{"compound": "Ge2BiNbO6", "space_group": "R3", "system": "on the lattice of Sn2BiNbO6", "method": "HSE06", "calculated smallest direct gap [eV]": 3.290, "hole conductivity effective mass (directional harmonic mean) [m0]": 0.748}
{"compound": "TiNi2Zn", "space_group": "P4/mmm", "method": "LDA", "Debye temperature from elastic wave velocities [K]": 385.0}
{"compound": "Sc3AsSeS", "space_group": "Imm2", "system": "-1.5% biaxial strain in the (001) plane, other dimensions held", "method": "HSE12s", "mean density of states in a window of roughly ±0.2 eV centred on E_F [states/eV per atom]": 0.349}
{"compound": "GaAl3BAs5", "space_group": "R3m", "method": "PBEsol", "E_form [eV/atom]": -0.2}
{"compound": "PdPt3Ge8", "space_group": "Pm-3m", "method": "SevenNet-l3i5 (machine-learned potential)", "E_form [eV/atom]": -0.3}
{"compound": "FePt2Ni", "space_group": "Pmmm", "method": "PBEsol", "orbital magnetic moment μ_L of the most magnetic species [Bohr magnetons]": 0.073}
{"compound": "Lu2SnO", "space_group": "P4/nmm", "method": "HSE06", "mean density of states in a window of roughly ±0.2 eV centred on E_F [states/eV per atom]": 0.092}
{"compound": "C10H6Ga2F4N4", "space_group": "C2/m", "method": "rVV10", "remark": "doubtful", "conduction-band effective mass [m0]": 2.34}
{"compound": "VMo2Si2C5", "space_group": "P3m1", "method": "MVS", "mean density of states in a window of roughly ±0.2 eV centred on E_F [states/eV per atom]": 0.520}
{"compound": "Pd3Cu2AgIn2", "space_group": "R3m", "method": "PBEsol", "mean density of states in a window of roughly ±0.2 eV centred on E_F [states/eV per atom]": 0.362}
{"compound": "CsScMnI6", "space_group": "P312", "method": "HSE06", "E_form [eV/atom]": -1.4}
{"compound": "Zr2NbCo2", "space_group": "Immm", "method": "r2SCAN", "compression modulus [GPa]": 160}
{"compound": "Ba5Bi4", "space_group": "Cmce", "system": "at 2 GPa", "method": "PBEsol", "atomic volume [Å^3/atom]": 39}
{"compound": "LaYSbBi", "space_group": "R3m", "system": "+2% uniaxial strain along [11-20], other dimensions held", "method": "PBEsol", "mean density of states in a window of roughly ±0.2 eV centred on E_F [states/eV per atom]": 0.163, "⟨v_F⟩ [10⁵ m/s]": 5.883, "E_strained − E_unstrained [meV/atom]": 3.800, "uniaxial tensile stress (negative in compression) [GPa]": 1.877}
{"compound": "CaLa2MnO6", "space_group": "R-3", "method": "PBEsol", "E_form [eV/atom]": -3.0}
{"compound": "B1 indium(III) arsenide", "system": "at 1 GPa", "method": "HSE06", "atomic volume [Å^3/atom]": 23, "experiment": "InAs (F-43m) at ambient pressure: volume = 27.79 Å³/atom (diffraction)"}
{"compound": "CaLi4As2", "space_group": "R-3m", "method": "r2SCAN", "conduction-band effective mass [m0]": 0.41}
{"compound": "Ti2Cu2WRu3", "space_group": "P4mm", "method": "r2SCAN", "compression modulus [GPa]": 214}
{"compound": "Rh5TlAl4", "space_group": "P4/mmm", "system": "+3.6% shear strain between [100] and [001]", "method": "r2SCAN", "mean density of states in a window of roughly ±0.2 eV centred on E_F [states/eV per atom]": 0.251, "E_strained − E_unstrained [meV/atom]": 2.390, "shear component of the stress tensor [GPa]": 1.477}
{"compound": "Mo3S5Se", "space_group": "R3", "method": "r2SCAN+rVV10", "ρ [g/cm³]": 5.096, "nearest-neighbor distance averaged over all atoms [Å]": 2.357, "a-axis length [Å]": 5.717, "c-axis length [Å]": 18.21, "Mo-site bond length averaged over the 6 nearest neighbours [Å]": 2.460}
{"compound": "C5H3Br2N", "space_group": "Fmm2", "method": "LDA", "calculated smallest direct gap [eV]": 3.372}
{"compound": "WNi5Al4", "space_group": "P4/mmm", "system": "+3% biaxial strain in the (001) plane", "method": "r2SCAN+SOC", "mean density of states in a window of roughly ±0.2 eV centred on E_F [states/eV per atom]": 0.603}
{"compound": "ZrNbSe4", "space_group": "P2/m", "system": "+3% uniaxial strain along [001]", "method": "HSE06", "calculated band-gap energy [eV]": 0.0}
{"compound": "InGaB2As4", "space_group": "P1", "system": "+0.75% biaxial strain in the (001) plane", "method": "PBEsol", "E_strained − E_unstrained [meV/atom]": 0.967, "average in-plane stress (σ_xx + σ_yy)/2 (tensile > 0) [GPa]": 1.105}
{"compound": "ScSbSe3", "space_group": "P2_1/m", "method": "LDA", "hole conductivity effective mass (directional harmonic mean) [m0]": 0.685}
{"compound": "PbB2Se4", "space_group": "I422", "method": "RPA@r2SCAN", "remark": "doubtful: it includes the strain energy of another functional's geometry", "E_form [eV/atom]": -0.3}
{"compound": "Sn3Bi2Se3Te3", "space_group": "C2/m", "method": "r2SCAN", "a-axis length [Å]": 13.85, "cell length b [Å]": 6.100, "c-axis length [Å]": 8.637, "ρ [g/cm³]": 6.733, "nearest-neighbor distance averaged over all atoms [Å]": 2.984, "lattice parameter β (conventional cell) [deg]": 109.6}
{"compound": "GaAl3SbPAs2", "space_group": "Imm2", "system": "Imm2 order with 50% unlike pairs", "method": "DD-r2SCANH", "calculated band-gap energy [eV]": 1.4}
{"compound": "Ir5GaAl4", "space_group": "P4/mmm", "system": "+3% shear strain between [110] and [001]", "method": "vdW-DF3-opt2", "mean density of states in a window of roughly ±0.2 eV centred on E_F [states/eV per atom]": 0.307}
{"compound": "L12 MnPt3", "method": "PBEsol", "net magnetic moment μ [μ_B/atom]": 1.0, "experiment": "saturation moment per atom = 1.03 μB (Cu3Au type, 77 K)"}
{"compound": "MnCo2PtNi4", "space_group": "P4/mmm", "method": "r2SCAN", "atomic volume [Å^3/atom]": 12}
{"compound": "BeCd4Te5", "space_group": "I-4", "method": "PET-MAD-S 1.6 (machine-learned potential)", "remark": "without LO-TO splitting", "highest Γ-point phonon frequency [cm-1]": 397}